With MS-PBEl, we obtain for TaW3Si8 [Pmmm] a calculated band gap of 0.00 eV. With LAK, we obtain for rhombohedral Hf1 Rh2 Sb2 Zr1 [No. 160] an electron effective mass of 1.61 m_e. Calculations on tetragonal Cu2 Ga1 S4 Sc1 [No. 121] (fixed Cu₂GaAlS₄ cell) with N12-SX yield a calculated band gap of 2.27 eV. Calculations on trigonal Ba1 La1 Sn2 Zn2 [No. 164] with DFT-HSE06 yield a volume of 29.1 Å³/atom. With DFT-HSE06, we obtain for orthorhombic Ba2 O3 Sr1 [No. 71] a calculated smallest direct gap of 3.555 eV. Calculations on cubic Te1 Zr3 [No. 223] (fixed Ti₃Te cell) with DFT (LDA) yield a calculated band gap of 0.00 eV. Calculations on Co7Al [Fm-3m] (+1.5% uniaxial strain along [001], other dimensions held) with DFT (LDA) yield a density of states within about 0.2 eV of the Fermi level of 1.472 states/eV per atom, a spin polarisation near the Fermi level of -61.13 % and a largest spin moment on one atom of 1.457 μB. With DFT-r2SCAN, we obtain for cubic Ti1 V2 W1 [No. 225] (at 3 gigapascals) a lattice constant a of 6.139 Å, a density of 9.579 g/cm³, a mean distance to the nearest neighbour of 2.658 Å and a mean distance from the Ti site to its 8 nearest neighbours of 2.658 Å. With DFT-HSE06, we obtain for orthorhombic N1 S3 Sc4 [No. 65] a bulk modulus of 121 GPa. Calculations on rutile tin(IV) oxide (ε_biax = +0.75% in the (100) plane) with DFT-r2SCAN yield a lowest optical phonon at the zone centre (negative if imaginary) of 123.2 cm⁻¹, a mean lattice thermal conductivity at 300 K of 44.00 W/(m K), a lattice thermal conductivity across the c axis at 300 K of 37.55 W/(m K), a lattice thermal conductivity along the c axis at 300 K of 56.90 W/(m K) and a mean lattice thermal conductivity at 300 K with a single isotope of each element of 46.46 W/(m K). Measurements on unstrained SnO2 (P42/mnm) find a thermal conductivity of 0.311 W/(cm K) (ceramic, 315 K, 98 wt% SnO2, bulk density 6.5 g/cm3). Measurements on unstrained SnO2 (rutile, P42/mnm) find a thermal conductivity of 55 W/(m K) (in the basal plane). Measurements on unstrained SnO2 (tetragonal, P42/mnm) find a thermal conductivity of 51.4 W/(m K) (single crystal, along c, 298 K, laser flash). With LDA (VWN), we obtain for monoclinic Ag1 Cu1 La2 Pt4 Zn4 [No. 10] a density of states within about 0.4 eV of the Fermi level of 0.445 states/eV per atom. With DFT-PBEsol, we obtain for trigonal Fe2 Ga2 Ge1 [No. 164] (remark: not the ground state; without LO-TO splitting) a highest zone-center phonon of 285 cm-1. With PBEsol+D3(BJ), we obtain for monoclinic I1 N3 Sr1 [No. 11] a volume of 19.0 Å³/atom. With DFT-r2SCAN, we obtain for tetragonal Ge1 O8 Zr3 [No. 121] (remark: doubtful: two programs disagree under PBEsol) a lattice thermal conductivity across the c axis at 300 K of 4.835 W/(m K). With DFT-PBEsol, we obtain for trigonal B1 Cd2 [No. 164] a volume of 15.8 Å³/atom. With GAM, we obtain for LiIrSe2 [P-3m1] a bulk modulus of 54 GPa. Calculations on trigonal Be1 Se3 Zn2 [No. 156] with DFT-r2SCAN yield a formation energy of -0.84 eV/atom. Calculations on L12 CoPt₃ (shear strain of +1.2% between the [110] and [001] directions) with DFT (LDA) yield a density of states within about 0.2 eV of the Fermi level of 1.359 states/eV per atom, a mean Fermi velocity of 3.303 10⁵ m/s, a spin polarisation near the Fermi level of -37.93 %, a largest spin moment on one atom of 1.724 μB, an energy relative to the unstrained cell of 0.843 meV/atom and a shear stress of 1.648 GPa. In experiments on unstrained CoPt3 (Pm-3m), the ordered moment is 1.64 μB (for Co, polarized neutron diffraction). Calculations on tetragonal Hg1 Mg2 Se4 Zn1 [No. 115] with PET-MAD-S 1.6 (machine-learned potential) yield a volume of 26.2 Å³/atom. Calculations on rhombohedral Hg1 Mg2 Se5 Zn2 [No. 160] (+2% uniaxial strain parallel to [11-20]) with DFT-r2SCAN yield an energy relative to the unstrained cell of 1.703 meV/atom and a uniaxial stress, positive in tension of 1.066 GPa. With PET-MAD-S 1.6 (machine-learned potential), we obtain for trigonal Ag2 Cu2 La1 Mg1 [No. 164] (remark: without LO-TO splitting) a highest zone-center phonon of 214 cm-1. With DFT-r2SCAN, we obtain for MgGeP2 [P-4m2] (-1.5% uniaxial strain along [100], other dimensions held) (remark: without LO-TO splitting) a highest zone-center phonon of 400 cm-1. With MS1, we obtain for tetragonal La1 Sc4 [No. 87] a density of states within about 0.2 eV of the Fermi level of 1.683 states/eV per atom. With HSE12s, we obtain for cubic B1 Co3 Zr1 [No. 221] a bulk modulus of 247 GPa. With r2SCAN+rVV10, we obtain for orthorhombic Nb1 Zn2 [No. 71] (fixed NbPd₂ cell) a density of states within about 0.2 eV of the Fermi level of 0.921 states/eV per atom and a mean Fermi velocity of 3.175 10⁵ m/s. With DFT-HSE06, we obtain for trigonal Ga1 La3 Mg2 [No. 164] a calculated band gap of 0.00 eV. Calculations on TaNb7AlGaGe2 [P1] with DFT-r2SCAN yield a formation energy of -0.37 eV/atom. With PET-MAD-S 1.6 (machine-learned potential), we obtain for LaScIr [P4/nmm] (remark: doubtful: it relaxed to a cell whose proportions differ from the given one's by over 8%) a bulk modulus of 74 GPa. Calculations on orthorhombic Sn1 Ta5 [No. 65] with MACE-MPA-0 (machine-learned potential) (remark: without LO-TO splitting) yield a highest zone-center phonon of 181 cm-1. With DFT-r2SCAN, we obtain for orthorhombic Cu2 Ir1 Ti1 [No. 25] a formation energy of -0.35 eV/atom. With HSE03, we obtain for CsIn5Bi2 [P3m1] (remark: doubtful) a density of states within about 0.2 eV of the Fermi level of 0.485 states/eV per atom. Calculations on MnCdZnO3 [P-3m1] (on the lattice of MgCdZnO3) with DFT-r2SCAN yield a mean distance to the nearest neighbour of 2.171 Å and a mean distance from the Mn site to its 6 nearest neighbours of 2.172 Å.